Computed values

| Compound | Symmetry | Method | Hill shear modulus [GPa] | VRH-averaged elastic modulus E [GPa] | Stiffness matrix element C11 [GPa] | Stiffness matrix element C12 [GPa] | Stiffness matrix element C13 [GPa] | Stiffness matrix element C33 [GPa] | experiment |
|---|---|---|---|---|---|---|---|---|---|
| SSeTeZn3 | #156 | Stillinger-Weber (force field) | 36.45 | 96.50 | 162.9 | 77.35 | 56.66 | 126.0 | - |
| C5MoTi4 | #166 | PET-MAD-S 1.6 (machine-learned potential) | 167.9 | 411.5 | 467.7 | 135.3 | 149.6 | 442.4 | - |
| 3R-InSe | - | SevenNet-0+D3(BJ) (machine-learned potential) | 7.16 | 19.52 | 58.67 | 31.17 | 11.93 | 21.95 | C33 36 GPa |
| NbPtAl2 | I-4m2 | MACE-MPA-0 (machine-learned potential) | 57.66 | 156.9 | 226.4 | 181.2 | 151.4 | 271.0 | - |